Computed values

When SrSnS$_2$ in Amm2, no. 38 is calculated with mBEEF, the E$_{form}$ is -1.36 eV per atom.

We ran SOGGA on Nb$_2$Se in P4/nmm, no. 129 (-2% (001) biaxial strain) and found that its DOS near E$_F$ (about ±0.2 eV) is 0.771 states/eV per atom.

When Fe$_2$Co$_3$Ga in P-3m1, no. 164 is calculated with DFT-r2SCAN (remark: doubtful: it includes the strain energy of another functional's geometry), the E$_{form}$ is -0.26 eV per atom.

When TiSSe$_4$O$_{12}$ in P-1, no. 2 is calculated with MACE-MPA-0 (machine-learned potential) (remark: without LO-TO splitting), the highest phonon wavenumber at q = 0 (without LO–TO splitting) is 851 1/cm.

When C$_4$H$_{20}$B$_4$Br$_2$N$_2$O$_6$ in P-1, no. 2 (under an applied pressure of 3 GPa) is calculated with HISS+SOC, the calculated energy gap is 5.51 eV.

We ran PET-MAD-S 1.6 (machine-learned potential) on Pb$_5$S$_3$Se$_2$ in Immm, no. 71 and found that its volume is 27.9 Å³ per atom.

We ran DFT-PBEsol on Cr$_4$AuGeC$_2$ in P-6m2, no. 187 and found that its E$_{form}$ is -0.10 eV per atom.

When W$_2$Ru$_2$Cu$_3$Ni in Cm, no. 8 is calculated with DFT-HSE06 (remark: doubtful: it includes the strain energy of another functional's geometry), the total-energy difference E − E(ordered Fmmm) is -1.131 meV atom⁻¹.

We ran DFT (LDA) on HfRu$_5$Si$_4$ in P4/mmm, no. 123 and found that its DOS near E$_F$ (about ±0.2 eV) is 0.277 states/eV per atom.

When Mg$_5$ZnS$_4$Te$_2$ in P3m1, no. 156 is calculated with DFT-HSE06, the calculated energy gap is 1.73 eV.

When Mn$_8$Cr in I4/mmm, no. 139 is calculated with DFT (LDA) (remark: doubtful), the volume is 10.2 Å³ per atom.

When A15 Mo$_3$Si in Pm-3n, no. 223 (uniaxial strain ∥ [001]: -4.5%, transverse dimensions constant) is calculated with DFT-PBEsol (remark: doubtful), the DOS near E$_F$ (about ±0.2 eV) is 0.479 states/eV per atom.

We ran DFT-PBEsol on Zr$_2$TiCu$_3$ in P4/mmm, no. 123 and found that its shear sound speed (polycrystalline) is 1.920 km s⁻¹ and its θ$_D$ from the mean sound velocity is 258.1 K.

When MgLiCuSiSTe3 in P1 is calculated with DFT-HSE06, the lattice parameter a is 5.981 Å, the unit-cell edge length b is 5.990 Å, the c-axis lattice parameter is 7.121 Å, the ρ$_{calc}$ is 4.264 g/cm^3 and the average nearest-neighbor distance ⟨d$_{NN}$⟩ is 2.389 Å.

When Co2AgNi5 in P2 is calculated with WC, the magnetic moment is 0.79 μ_B/atom.

When Ni$_3$AuAl$_2$ in P6/mmm, no. 191 is calculated with EV93, the DOS near E$_F$ (about ±0.2 eV) is 0.680 states/eV per atom.

When AgF$_3$ in C2/m, no. 12 is calculated with rev-vdW-DF2, the volume is 14.9 Å³ per atom.

We ran DFT-r2SCAN on FePd in Pm-3m (remark: not the ground state) and found that its magnetic moment is 1.76 μ_B/atom. When FePd (alloy, Fm-3m) is measured, the saturation moment per atom is 1.685 μB (magnetic induction).

We ran DD-r²SCANH on Rn in Im-3m and found that its calculated direct gap E$_g$,dir is 8.273 eV.

We ran HSE12 on PbHOBr in P6$_3$mc, no. 186 and found that its electron effective mass is 0.45 m_e.

When Cr$_2$FePt$_9$ in P4/mmm, no. 123 is calculated with DFT-r2SCAN, the shear sound speed (polycrystalline) is 2.318 km s⁻¹ and the θ$_D$ from the mean sound velocity is 315.3 K.

When Ta$_6$FeP$_2$ in P-62m, no. 189 is calculated with MACE-MPA-0 (machine-learned potential), the E$_{form}$ is -0.45 eV per atom.

When W$_2$Ir$_3$Ni$_3$ in P-6m2, no. 187 is calculated with SevenNet-l3i5 (machine-learned potential), the B$_0$ is 312 GPa.

When CrFe$_2$Ni$_5$ in I4/mmm, no. 139 (-3% (001) biaxial strain) is calculated with DFT (LDA) (remark: doubtful), the DOS near E$_F$ (about ±0.2 eV) is 0.975 states/eV per atom, the spin polarization near the Fermi level is -62.69 % and the maximum site-projected spin moment is 2.208 μ_B.